Calculated properties

Compound; Symmetry; System; Theory; Result; measured
Al3Ti4; P6/mmm; -; DFT-PBEsol; calculated band-gap energy 0.00 eV; -
CdCu2GeTe4; I-4; -; MACE-MPA-0+D3(BJ) (machine-learned potential); lowest zone-center optical phonon frequency (negative if imaginary) 42.94 cm⁻¹; -
Ga3Co4Fe; P4/mmm; -; SOGGA11; magnetic moment 0.67 μ_B/atom; -
Pd3Mg; Pmmn; at 12 GPa; DFT-r2SCAN; "distance from Pd to its farthest first-shell neighbor 2.767 Å; dilatation ΔV/V -6.792 %"; -
wurtzite lithium bromide; P63mc; -; PBEsol0; calculated minimum vertical band gap 6.567 eV; LiBr (Fm-3m): band gap 7.6 eV
SrSnP2O8; C2/m; -; r2SCAN-L; calculated minimum vertical band gap 4.380 eV; -
MoTiS2Te2; P-6m2; +0.75% biaxial strain in the (0001) plane; rev-vdW-DF2; "near-Fermi-level density of states (DOS, window half-width ≈ 0.2 eV) 0.697 states/eV per atom; spin polarization near the Fermi level 27.91 %; maximum site-projected spin moment 0.182 Bohr magnetons; elastic strain energy 0.925 meV atom⁻¹; half-trace of the in-plane stress tensor (compression negative) 1.074 GPa"; -
Pb4CdS4Se; R3m; -; DFT-HSE06; "density 7.410 g/cm^3; mean nearest-neighbor separation 2.920 Å; lattice parameter along the a axis 4.175 Å; cell parameter along the c axis 51.14 Å; mean bond length between the Cd site and its 6 nearest neighbours 2.835 Å"; -